DFT results

AgCu2I4 (#111), +2.4% biaxial strain in the (001) plane
functional: PBEsol+D3(BJ)
remark: doubtful: the average over energy may be far from the value at the Fermi level itself, and can even change the other way
density of states within about 0.2 eV of the Fermi level: 0.860 states/eV per atom

SiGe9 (I-4m2), -0.8% uniaxial strain along [110]
functional: PBEsol
energy relative to the unstrained cell: 0.431 meV/atom
uniaxial stress, positive in tension: -0.762 GPa

W2Al (#140)
functional: PBEsol
elastic constant C33: 410.3 GPa
elastic constant C44: 122.7 GPa
Poisson's ratio (Hill average): 0.302
longitudinal speed of sound in a polycrystal: 5.215 km/s
transverse speed of sound in a polycrystal: 2.780 km/s
elastic Debye temperature: 373.9 K

Cu4TiTe4 (#121), -0.75% uniaxial strain along [110]
functional: PBEsol
remark: without LO-TO splitting
top optical phonon: 283 cm⁻¹

Ca3SnSe4 (P4/mmm), at 0.5 GPa
functional: HSE06
lattice constant a: 4.205 Å
lattice constant c: 11.94 Å
density: 4.366 g/cm³
mean distance to the nearest neighbour: 2.968 Å
shortest distance from Se to its first shell of neighbours: 2.960 Å
longest distance from Se to its first shell of neighbours: 3.008 Å

AgCdBi (C2/m)
functional: PBEsol
lowest optical phonon at the zone centre (negative if imaginary): 33.27 cm⁻¹

PdTeO3 (#11), -0.5% biaxial strain in the (001) plane
functional: LDA
calculated smallest direct gap: 0.710 eV

wurtzite-derived ZnSiN2, +3.6% shear strain between [001] and [100]
functional: r2SCAN
static permittivity: 9.4

BaSrW2O8 (#82)
functional: PBEsol
lowest optical phonon at the zone centre (negative if imaginary): 62.49 cm⁻¹
mean electronic relative permittivity: 3.585
long-wavelength refractive index (mean over directions): 1.893
birefringence (extraordinary less ordinary index): 0.007

In5Ga2P5As2 (#160), at 1 GPa
functional: PBEsol
lowest optical phonon at the zone centre (negative if imaginary): 29.14 cm⁻¹

BaZnOS (#156)
functional: HSE06
volume: 21.5 Å³ per atom
measured: BaZnOS (Cmcm): volume = 19.47 Å³/atom (240 K, diffraction)

ZnGa2SeSTe2 (#1)
functional: r2SCAN
hole mass (harmonic mean over directions): 0.329 m_e
highest zone-centre vibration of the computed cell: 318.9 cm⁻¹
energy of mixing from ZnGa2S2Te2 and ZnGa2Se2Te2 in the P1 structure: 1.106 meV/atom

Ti2CuSn (P4/mmm)
functional: PBEsol
elastic constant C13: 108.5 GPa
elastic constant C33: 199.8 GPa
elastic constant C44: 100.2 GPa
Drude plasma energy (mean over directions): 4.469 eV
Drude plasma energy (in the basal plane): 4.849 eV
Drude plasma energy (along c): 3.592 eV

In4GaP3As2 (#160), -1.5% uniaxial strain along [11-20]
functional: MACE-MPA-0 (machine-learned potential)
energy relative to the unstrained cell: 1.338 meV/atom
uniaxial stress, positive in tension: -1.072 GPa

Ge2CdS2Te (P3m1)
functional: r2SCAN
mean electron mass: 0.24 electron masses

RuB (#71)
functional: PBEsol
resistivity at 300 K: 6.3 μΩ cm

Lu2Cu2S2TeSe (#8)
functional: r2SCAN
energy of formation: -1.35 eV per atom

CaRu2GeAs (#107), +0.5% biaxial strain in the (100) plane
functional: PET-OMat-S (machine-learned potential)
energy relative to the unstrained cell: 0.540 meV/atom
mean in-plane stress, positive in tension: 0.928 GPa

Cs2YbCl4 (#139), at 3 GPa
functional: M06-HF
remark: 4f levels left out
calculated smallest direct gap: 11.12 eV

Hg3ZnTe4 (#121)
functional: PET-MAD-S 1.6 (machine-learned potential)
bulk modulus: 41 GPa

Pt3Si (#221)
functional: HISS
calculated band gap: 0.00 eV

BaPdTe (F-43m)
functional: B1WC
volume: 28.9 Å³ per atom

VSb2 (#140), -1% biaxial strain in the (110) plane
functional: r2SCAN
density of states within about 0.2 eV of the Fermi level: 0.698 states/eV per atom
energy relative to the unstrained cell: 2.929 meV/atom
mean in-plane stress, positive in tension: -2.430 GPa

BaSr3Te4 (#123)
functional: HSE06
calculated smallest direct gap: 2.391 eV

KLiAgVTe4 (#82)
functional: PBEsol
volume: 31.2 Å³ per atom

TiRuIrPt (#47)
functional: M06-SX
calculated band gap: 0.00 eV

HfZrSn2Se8 (#2)
functional: vdW-DF2
volume: 29.4 Å³ per atom

Ga3AlP2Sb2 (R3m), on the lattice of Ga3AlP2As2
functional: HSE06
remark: doubtful
calculated band gap: 0.40 eV

CoCuAg8 (#65), on the lattice of CoCuPt8
functional: PET-OMat-S (machine-learned potential)
lowest optical phonon at the zone centre (negative if imaginary): 82.15 cm⁻¹

SrLaAg2Sn2 (#164)
functional: r²SCAN+SOC
energy of formation: -0.63 eV per atom

SrMg2Bi2 (#139), +1% biaxial strain in the (001) plane
functional: HSE06
remark: without LO-TO splitting
top optical phonon: 246 cm⁻¹

Lu2TaNbO8 (#3)
functional: r2SCAN
mean electronic relative permittivity: 4.553
long-wavelength refractive index (mean over directions): 2.134